Compound & Space group & System & expt. & Method & Result \\
\hline
scandium(III) telluride & R$\bar{3}$ & - & - & SCAN+rVV10 & hole mass (harmonic mean over directions) 0.204 m_e \\
Cu$_{2}$SiS$_{3}$ & Imm2 & - & Cu2SiS3 (Cc): band gap 2.56 eV (powder) & DFT-PBEsol & theoretical band gap 0.15 eV \\
Fe$_{4}$Pt(110) surface & I4/m & 13.8 Å slab & - & hybrid DFT (HSE06) & density of states within about 0.2 eV of the Fermi level 0.290 states/eV per atom; spin polarisation near the Fermi level -14.29 %; largest spin moment on one atom 3.382 μB \\
TiCu$_{2}$Ga & Fm$\bar{3}$m & - & - & hybrid DFT (HSE06) & theoretical band gap 0.00 eV \\